Calculated properties

Q: What does r2SCANh give for Si2SeS3 (space group P2_1)?
A: The enthalpy of formation is -0.67 eV atom⁻¹.

Q: What does DFT-r2SCAN give for Hf2MnFe3 (space group P63/mmc)?
A: The enthalpy of formation is -0.21 eV atom⁻¹.

Q: What does DFT-r2SCAN give for RbTiSe2 (space group R-3m)?
A: The net magnetic moment μ is 0.00 μB per atom.

Q: What does r2SCAN+U give for CoFe2O4 (cobalt ferrite) (space group Imma)?
A: The enthalpy of formation is -1.60 eV atom⁻¹.
When CoFe2O4 (cubic, Fd-3m) is measured, the formation enthalpy is -1088.7 kJ/mol (298 K).

Q: What does DFT-PBE give for chalcopyrite AGS (space group I-42d)?
A: The V/N is 22.1 Å³/atom.
Measurements on AgGaS2 (I-42d) find a volume of 21.15 Å³/atom (diffraction).

Q: What does r2SCAN+U give for Cs4Fe3I5O24 (space group P2)?
A: The enthalpy of formation is -0.96 eV atom⁻¹.

Q: What does DFT-r2SCAN give for Th3Pt3Bi4 (space group R3m)?
A: The V/N is 30.9 Å³/atom.

Task: estimate the DFT-r2SCAN result for Nb5B2P (space group I4/mcm).
Answer: enthalpy of formation -0.43 eV atom⁻¹

Q: What does DFT-r2SCAN give for YCoB4 (space group Cmmm)?
A: The K_0 is 192 GPa.

Q: What does DFT-r2SCAN give for LiRhPdAs (space group P4/nmm) (remark: the magnetic order is undecided)?
A: The net magnetic moment μ is 0.00 μB per atom.

Q: What does DFT-r2SCAN give for Li2MoO4 (dilithium molybdate) (space group I-42d)?
A: The enthalpy of formation is -2.31 eV atom⁻¹.
As measured, Li2MoO4 (R-3) has a formation enthalpy of -2.251 eV/atom (298 K).

Q: What does DFT-PBE give for Ca2Sc3Ge2Si3 (space group Cmcm)?
A: The V/N is 20.6 Å³/atom.